compound, space group, method, formation energy [eV/atom], experimental value
Ca3(PO4)2, R-3m, r²SCAN, -3.12, Ca3(PO4)2 (phase not stated): formation enthalpy -4125 kJ/mol (298 K)
Be2(BO3)F, "R-3c, rhombohedral", r²SCAN, -3.01, -
Li7W5O16, "P1, triclinic", r2SCAN+U+rVV10, -2.23, -
Nb5Ga3, "I4/mcm, tetragonal", r²SCAN, -0.41, "formation enthalpy -212 kJ/mol (give or take 0.018, by direct synthesis calorimetry)"